Simulation summary

[r²SCAN+rVV10] LiH5TeO6 in #1, non-spin-polarized: V/N = 9 Å³ per atom
[r²SCAN+rVV10] La2BNI2 in #8: V/N = 29 Å³ per atom
[r²SCAN+U+rVV10] RbMoCl3 in C2/c: V/N = 29 Å³ per atom
[DFT-r2SCAN] LuAgMgTe3 in R3m: V/N = 32 Å³ per atom
[r²SCANh] wurtzite MnO in P63mc: V/N = 13 Å³ per atom; vs lab value: volume 13.26 Å³/atom (diffraction)
[DFT-PBE] CsTaTe3 in #33: V/N = 38 Å³ per atom
[DFT-PBE] BaCaSn in P-62m: V/N = 39 Å³ per atom
[vdW-DF-cx] BiBr3 (bismuth bromide) in #12: V/N = 36 Å³ per atom; vs lab value: volume 36.37 Å³/atom (diffraction)
[DFT-r2SCAN] Ru3ZnP2 in #115: V/N = 14 Å³ per atom
[DFT-r2SCAN] NaPtCd2 in #225: V/N = 19 Å³ per atom
[DFT-r2SCAN] MgZrN2 in P4/mmm: V/N = 11 Å³ per atom
[DFT-r2SCAN] Sr2Fe4GeP3 in #38: V/N = 18 Å³ per atom
[DFT-PBE] ideal β-cristobalite gallium phosphate: V/N = 19 Å³ per atom; vs lab value: GaPO4 (P3121): volume 12.60 Å³/atom (173 K, diffraction)
[optB86b-vdW] PaSe2Cl in Cmcm: V/N = 25 Å³ per atom
[r²SCAN+rVV10] La4IBrCl4 in #8: V/N = 32 Å³ per atom
[r²SCAN+rVV10] In2AlI7 in P1: V/N = 43 Å³ per atom
[HSEsol] Rb2TiTeSe2 in #63: V/N = 33 Å³ per atom
[DFT-r2SCAN] RbTiF5 in #74: V/N = 16 Å³ per atom
[r²SCAN+D4] AsI3 in P-1: V/N = 40 Å³ per atom; vs lab value: AsI3 (R-3): volume 40.19 Å³/atom (diffraction)
[DFT-r2SCAN] Ru2O5 in #15: V/N = 11 Å³ per atom
[DFT-r2SCAN] CaIr3Ga2 in #191: V/N = 17 Å³ per atom
[DFT-r2SCAN] NaBiF6 in R-3: V/N = 16 Å³ per atom; vs lab value: volume 16.36 Å³/atom (diffraction)
[DFT-r2SCAN] SmHS in #187: V/N = 16 Å³ per atom
[DFT-r2SCAN] Li2CuAuO4 in #136: V/N = 11 Å³ per atom
[r²SCAN+rVV10] Rb2CuInCl6 in #42: V/N = 27 Å³ per atom
[PBE0] Ba3Mg2(CO3)4(C2O4) in #2: V/N = 13 Å³ per atom
[r²SCAN+rVV10] CsTlBiBr5 in #46: V/N = 35 Å³ per atom
[DFT-r2SCAN] CoRu4Al5 in P4/mmm: V/N = 13 Å³ per atom
[DFT-r2SCAN] FeCo2Ni2Al3 in #224: V/N = 12 Å³ per atom
[r²SCANh] Föppl-structure lithium peroxide: V/N = 8 Å³ per atom; vs lab value: volume 8.37 Å³/atom (diffraction)
[DFT-PBE] NaO3 (sodium ozonide) in #44: V/N = 14 Å³ per atom; vs lab value: volume 13.33 Å³/atom (diffraction)
[DFT-r2SCAN] CoIBr in #24: V/N = 34 Å³ per atom